Calculated properties

Re6IrPt (space group P-6m2) | r2SCAN | E_f -0.26 eV atom⁻¹
sillenite Bi12GeO20 | HSE06 | calculated smallest direct band-gap energy Eg,dir 4.03 eV | calculated band gap including spin-orbit coupling 3.35 eV | volumetric mass density 9.04 g cm⁻³ | formation energy ΔEcp relative to the most competing phases -5 meV atom⁻¹; vs experiment: optical gap 3.0 eV (absorption edge, approximate), density 9230 kg/m³ (cubic, single crystal)
La2NiTiO6 (space group #11) | r2SCAN+U | largest atom-resolved magnetic moment 1.67 μB | magnetization 0.00 T | energetic preference for ferromagnetism over the lowest-lying alternative ordering -30 meV per magnetic atom; vs experiment: La2NiTiO6 (P21/c): ordered moment 2.05 μB (for Ni, 1.5 K, neutron powder diffraction)
LiTiNbPd (space group #129) | r2SCAN | mean atomic volume 16.1 A^3/atom
MgW2O6 (space group #14) | PBEsol | total magnetic moment per atom 0.00 Bohr magnetons per atom
(112) FeNi surface (space group #141) | r2SCAN | E_surf 2.22 J/m2
LaTiSbO6 (space group #182) | PBEsol, quasi-harmonic to first order | direction-averaged linear CTE at 300 K from PBEsol 4.7 ppm/°C | average linear thermal expansion coefficient from 300 to 1000 K calculated with PBEsol 6.0 ppm/°C | PBEsol Grüneisen parameter γ at 300 K 0.83 | PBEsol temperature derivative of pressure at constant volume at 300 K 1.95 MPa/K
SrOs3RhB4 (space group #7) | r2SCAN (remark: the magnetic order is undecided) | largest atom-resolved magnetic moment 0.07 μB | magnetization 0.03 T | absolute DOS spin polarization at EF 1 % | energetic preference for ferromagnetism over the lowest-lying alternative ordering 0.0 meV per magnetic atom